Computed values

crystal & symmetry & system & functional & remark & result & experiment \\
\hline
Al$_{5}$As$_{4}$Sb & R3m & - & PBEsol & - & ΔE$_{f}$ -0.4 eV atom⁻¹ & - \\
Ti3AlC & Pm-3m & +0.75% uniaxial strain along [110] & HSE06 & - & min. optical phonon freq. at Γ (imag. as negative) 215.4 1/cm & - \\
VPd$_{2}$Au & P4/mmm & ε_[100] = +0.75%, uniaxial & HSE06 & - & density of states within about 0.2 eV of the Fermi energy 0.689 states/eV per atom; ⟨v$_{F}$⟩ 4.635 10⁵ m/s; energy relative to the unstrained structure 0.036 meV atom⁻¹; uniaxial stress σ (positive in tension) 0.761 GPa & - \\
Ca2Ni3P4 & P-4m2 & - & PBEsol & - & elastic stiffness c33 217.3 GPa; elastic stiffness c44 83.62 GPa; Poisson's ratio ν$_{H}$ in the Hill approximation 0.243; polycrystalline longitudinal elastic wave velocity v$_{l}$ 6.853 km/s; polycrystalline transverse sound velocity 3.993 km/s; θ$_{D}$^el 535.0 K & - \\
Fr$_{2}$NbOF$_{5}$ & I4mm & ε_[100] = -4.5%, uniaxial & DD-r2SCANH & - & computed band gap 9.2 eV & - \\
Ti$_{3}$NbNi$_{2}$ & P4/mmm & - & optB86b-vdW & - & density of states within about 0.2 eV of the Fermi energy 1.300 states/eV per atom & - \\
HgZn$_{4}$SSe$_{4}$ & I-4m2 & - & Stillinger-Weber (force field) & without LO-TO splitting & ω$_{max}$(Γ) 428 1/cm & - \\
Zr$_{2}$SnN & R3m & keeping the Ti$_{2}$SnN lattice & HSE06 & - & computed band gap 0.0 eV & - \\
CaMg$_{3}$AsSe$_{2}$Cl & Immm & - & PBE0 & - & incompressibility 50 GPa & - \\
MgCd$_{2}$Nd & Fm-3m & - & r2SCAN & - & mean atomic volume 25 Å3/atom & - \\
SnPtS$_{2}$Se$_{2}$ & C2/m & - & r2SCAN+D3(BJ) & - & lattice constant a 13.32 Å; cell parameter along the b axis 3.670 Å; lattice constant c 6.347 Å; crystallographic density D$_{x}$ 6.384 g cm⁻³; average nearest-neighbor distance 2.476 Å; lattice angle β of the conventional cell 116.0 ° & - \\
HfZr2AlC4 & Pmmm & - & PET-OMAD-S (machine-learned potential) & - & G$_{Hill}$ 118.2 GPa; VRH-averaged elastic modulus E 298.7 GPa; Poisson's ratio ν$_{H}$ in the Hill approximation 0.264; polycrystalline longitudinal elastic wave velocity v$_{l}$ 6.994 km/s; polycrystalline transverse sound velocity 3.963 km/s; θ$_{D}$^el 572.7 K & - \\
YScC & P2/m & +2.4% uniaxial deformation along [010], cell otherwise fixed & PBEsol & without LO-TO splitting & ω$_{max}$(Γ) 526 1/cm & - \\
C & Fd-3m & +3% biaxial strain in the (110) plane & PBEsol & - & computed band gap 3.7 eV & unstrained C (diamond, Fd-3m): band gap 5.5 eV \\
OsPdAs & F-43m & - & PET-OMat-S (machine-learned potential) & - & incompressibility 186 GPa & - \\
Ir$_{2}$TiGa & Fm-3m & - & PBEsol & - & mean atomic volume 14 Å3/atom & - \\
AlGe$_{2}$Sb & I-42d & (001)-plane biaxial strain: +1.6% & optB86b-vdW & - & energy relative to the unstrained structure 3.483 meV atom⁻¹; mean in-plane normal stress in the tension-positive convention 1.276 GPa & - \\
KAgO$_{2}$ & Pmmm & - & r2SCAN0 & - & computed smallest direct gap 3.794 eV & - \\
zirconium monosilicide & Pm-3m & - & PBEsol & without LO-TO splitting & ω$_{max}$(Γ) 235 1/cm & - \\
Mg2KInS4 & I-42m & - & r2SCAN+D4 & - & min. optical phonon freq. at Γ (imag. as negative) 89.72 1/cm; average ε$_{∞}$ 4.192; long-wavelength index of refraction (isotropic average) 2.047; refractive index difference n$_{e}$ − n$_{o}$ -0.040 & - \\
TiNb$_{2}$Al$_{2}$ & P4/mbm & keeping the TiMo$_{2}$Al$_{2}$ lattice & SCAN & - & density of states within about 0.2 eV of the Fermi energy 0.710 states/eV per atom & - \\
Zr$_{2}$TiSiO$_{8}$ & C222 & - & PBEsol & - & computed band gap 2.7 eV & - \\
MgB2Se4 & I4/m & - & LDA & - & mean atomic volume 19 Å3/atom & - \\
ScRhCu$_{4}$ & F-43m & - & r2SCAN & - & density of states within about 0.2 eV of the Fermi energy 0.643 states/eV per atom; direction-averaged Drude plasma frequency 3.928 eV; orientation-averaged ρλ product 12.75 10⁻¹⁶ Ω m² & - \\
WTiSi$_{2}$ & P2$_{1}$/m & - & optB88-vdW & - & mean atomic volume 15 Å3/atom & - \\
anticotunnite dilithium oxide & - & - & HSE06 & - & computed band gap 7.5 eV & Li2O (Fm-3m): band gap 8.0 eV (single crystal) \\
Cs$_{2}$La$_{2}$SSe$_{3}$ & P3m1 & (0001)-plane biaxial strain: +0.75% & r2SCAN & - & strain perpendicular to the (0001) plane -0.517 % & - \\
NaZnTeH & R-3m & - & PET-OMat-S+D3(BJ) (machine-learned potential) & - & elastic stiffness c44 17.21 GPa; Poisson's ratio ν$_{H}$ in the Hill approximation 0.255; polycrystalline longitudinal elastic wave velocity v$_{l}$ 3.442 km/s; polycrystalline transverse sound velocity 1.972 km/s; θ$_{D}$^el 237.3 K & - \\
Cs$_{2}$SrF$_{4}$ & I4/mmm & (001)-plane biaxial strain: -1% & HSE06 & - & computed smallest direct gap 7.710 eV; energy relative to the unstrained structure 1.048 meV atom⁻¹; mean in-plane normal stress in the tension-positive convention -0.701 GPa & - \\
CdHg$_{2}$ZnTe$_{4}$ & R3m & - & PET-OMAD-S (machine-learned potential) & - & ΔE$_{f}$ -0.2 eV atom⁻¹ & - \\
Rb$_{2}$ZnO$_{2}$ & Ibam & - & HSE06 & - & computed smallest direct gap 3.585 eV & - \\
KHCl2 & I4/mcm & - & PBEsol & - & ΔE$_{f}$ -1.3 eV atom⁻¹ & - \\